DFT results

crystal & symmetry & case & theory & result & lab value \\
\hline
yttrium niobate & P-4m2, #115 & - & r2SCAN & lattice parameter a 3.571 Å; lattice parameter c 5.395 Å; theoretical density 5.935 g/cm^3; mean nearest-neighbor separation 2.093 Å & YNbO4 (C2/c): density = 5.52 g/cm³ \\
tantalum dioxyfluoride & P4/mmm, #123 & uniaxial strain ∥ [110]: -1.5% & PBEsol & lattice parameter a 3.854 Å; lattice parameter c 4.064 Å; theoretical density 6.384 g/cm^3; mean nearest-neighbor separation 1.953 Å; minimum first-shell coordination distance d_min of O 1.927 Å; largest O–ligand distance in the first coordination shell 1.927 Å & - \\
B20 RuGe & - & biaxially strained by -2% in the (111) plane & PBE & lattice parameter a 4.846 Å; theoretical density 10.15 g/cm^3; mean nearest-neighbor separation 2.456 Å; minimum first-shell coordination distance d_min of Ru 2.449 Å; largest Ru–ligand distance in the first coordination shell 3.024 Å; strain perpendicular to the (111) plane 1.356 % & unstrained RuGe (cubic, P213): a = 4.85 Å \\
Mo3ReS5Se3 & P3m1 & +2.4% uniaxial strain along [11-20] & r²SCAN+D3(BJ) & lattice parameter a 3.222 Å; lattice parameter c 24.91 Å; theoretical density 6.372 g/cm^3; mean nearest-neighbor separation 2.433 Å; minimum first-shell coordination distance d_min of Re 2.365 Å; largest Re–ligand distance in the first coordination shell 2.531 Å & - \\
Pb₂ZrGeN₄ & Cm, #8 & biaxially strained by -3% in the (100) plane & PBEsol & lattice parameter a 9.770 Å; unit-cell edge length b 5.751 Å; lattice parameter c 5.246 Å; theoretical density 8.382 g/cm^3; mean nearest-neighbor separation 1.996 Å; minimum first-shell coordination distance d_min of N 1.826 Å & - \\
platinum hydride (PtH₄) & I4₁md, #109 & biaxially strained by -2% in the (001) plane & PBEsol & lattice parameter a 5.164 Å; lattice parameter c 5.761 Å; theoretical density 8.607 g/cm^3; mean nearest-neighbor separation 1.612 Å; minimum first-shell coordination distance d_min of Pt 1.562 Å; largest Pt–ligand distance in the first coordination shell 1.841 Å & - \\
magnesium iron oxide (MgFeO₃) & R-3, #148 & biaxially strained by -2% in the (0001) plane & PBE & lattice parameter a 4.855 Å; lattice parameter c 13.96 Å; theoretical density 4.481 g/cm^3; mean nearest-neighbor separation 1.900 Å; minimum first-shell coordination distance d_min of Fe 1.875 Å; largest Fe–ligand distance in the first coordination shell 1.890 Å & - \\
hafnium zirconium oxide (Hf₃ZrO₈) & P1, #1 & - & PBEsol & lattice parameter a 5.012 Å; unit-cell edge length b 5.034 Å; lattice parameter c 5.218 Å; theoretical density 9.519 g/cm^3; mean nearest-neighbor separation 2.057 Å; minimum first-shell coordination distance d_min of Hf 2.024 Å & - \\
MgAg2SiS4 & I-4 & +1.5% biaxial strain in the (001) plane & PBEsol & lattice parameter a 5.690 Å; lattice parameter c 10.48 Å; theoretical density 3.877 g/cm^3; mean nearest-neighbor separation 2.277 Å; minimum first-shell coordination distance d_min of Mg 2.442 Å; largest Mg–ligand distance in the first coordination shell 2.442 Å & - \\
yttrium scandium gallium nitride (YScGaN₃) & P3m1, #156 & - & PBEsol & lattice parameter a 3.233 Å; lattice parameter c 7.690 Å; theoretical density 5.860 g/cm^3; mean nearest-neighbor separation 2.239 Å & - \\
hafnium zirconium niobium nitride (HfZrNbN₃) & Imm2, #44 & biaxially strained by -0.8% in the (001) plane & PBE & lattice parameter a 3.169 Å; unit-cell edge length b 4.462 Å; lattice parameter c 9.692 Å; theoretical density 9.806 g/cm^3; mean nearest-neighbor separation 2.224 Å; minimum first-shell coordination distance d_min of Hf 2.207 Å & - \\
hafnium titanium oxide (HfTi₃O₈) & Pmmm, #47 & - & r2SCAN & lattice parameter a 3.034 Å; unit-cell edge length b 6.573 Å; lattice parameter c 6.596 Å; theoretical density 5.683 g/cm^3; mean nearest-neighbor separation 1.970 Å; minimum first-shell coordination distance d_min of Ti 1.937 Å & - \\
lithium copper titanium sulfide (LiCuTi₄S₈) & F-43m, #216 & - & PBE & lattice parameter a 10.08 Å; theoretical density 3.363 g/cm^3; mean nearest-neighbor separation 2.336 Å; minimum first-shell coordination distance d_min of Cu 2.271 Å; largest Cu–ligand distance in the first coordination shell 2.271 Å & - \\
AgGaSn intermetallic & I4mm, #107 & biaxially strained by +1% in the (001) plane & PBEsol & lattice parameter a 3.164 Å; lattice parameter c 12.07 Å; theoretical density 8.143 g/cm^3; mean nearest-neighbor separation 2.886 Å; minimum first-shell coordination distance d_min of Ga 2.794 Å; largest Ga–ligand distance in the first coordination shell 3.179 Å & - \\
manganese nickel copper antimonide (Mn₂NiCuSb₂) & R3m, #160 & uniaxial strain ∥ [0001]: +0.8% & PBEsol & lattice parameter a 4.168 Å; lattice parameter c 20.65 Å; theoretical density 7.628 g/cm^3; mean nearest-neighbor separation 2.535 Å; minimum first-shell coordination distance d_min of Sb 2.532 Å; largest Sb–ligand distance in the first coordination shell 2.946 Å & - \\
Ti₄CN₃ & C2/m, #12 & - & PBEsol & lattice parameter a 9.919 Å; unit-cell edge length b 2.987 Å; lattice parameter c 5.174 Å; theoretical density 5.400 g/cm^3; mean nearest-neighbor separation 2.105 Å; angle β between the conventional lattice vectors a and c 100.0 ° & - \\
praseodymium iron fluoride (PrFe₂F₈) & Fmm2, #42 & - & PBE+U & lattice parameter a 7.067 Å; unit-cell edge length b 7.088 Å; lattice parameter c 11.89 Å & - \\
CoNi3Si8 & C2/m & +2% biaxial strain in the (100) plane & PBEsol & lattice parameter a 12.43 Å; unit-cell edge length b 3.869 Å; lattice parameter c 6.677 Å; theoretical density 4.834 g/cm^3; mean nearest-neighbor separation 2.312 Å; minimum first-shell coordination distance d_min of Ni 2.301 Å & - \\
cubic gallium antimonide & - & - & PBEsol & lattice parameter a 6.111 Å; theoretical density 5.572 g/cm^3; mean nearest-neighbor separation 2.646 Å; minimum first-shell coordination distance d_min of Sb 2.646 Å; largest Sb–ligand distance in the first coordination shell 2.646 Å & a = 6.096 Å (zincblende, 298 K), density = 5.62 g/cm³ (298 K) \\
GdZnPO & R-3m, #166 & uniaxial strain ∥ [1-100]: +1% & PBEsol & lattice parameter a 3.907 Å; lattice parameter c 30.12 Å; theoretical density 6.792 g/cm^3; mean nearest-neighbor separation 2.319 Å; minimum first-shell coordination distance d_min of P 2.366 Å; largest P–ligand distance in the first coordination shell 2.519 Å & unstrained GdZnPO (R-3m): a = 3.918, c = 30.531 Å (single crystal, 300 K, single-crystal X-ray diffraction) \\
aluminum scandium oxide (AlScO₃) & P3m1, #156 & - & PBE+D3(BJ) & lattice parameter a 3.131 Å; lattice parameter c 6.564 Å; theoretical density 3.574 g/cm^3; mean nearest-neighbor separation 1.881 Å & AlScO3 (perovskite, Pnma): density = 4.28 g/cm³ \\
SnGe₃Si₂N₈ & Pm, #6 & biaxially strained by +2% in the (001) plane & PBEsol & lattice parameter a 8.130 Å; unit-cell edge length b 3.133 Å; lattice parameter c 8.024 Å; theoretical density 4.753 g/cm^3; mean nearest-neighbor separation 1.808 Å; minimum first-shell coordination distance d_min of N 1.706 Å & - \\
AlIn3Sb2Bi2 & Fmm2 & - & PBE & lattice parameter a 9.644 Å; unit-cell edge length b 9.682 Å; lattice parameter c 10.16 Å; theoretical density 7.230 g/cm^3; mean nearest-neighbor separation 2.955 Å; minimum first-shell coordination distance d_min of Al 2.844 Å & - \\
titanium molybdenum phosphide (TiMoP) & Pmn2₁, #31 & biaxially strained by +2.4% in the (001) plane & PBEsol & lattice parameter a 3.379 Å; unit-cell edge length b 6.663 Å; lattice parameter c 7.689 Å; theoretical density 6.706 g/cm^3; mean nearest-neighbor separation 2.450 Å; minimum first-shell coordination distance d_min of Ti 2.412 Å & - \\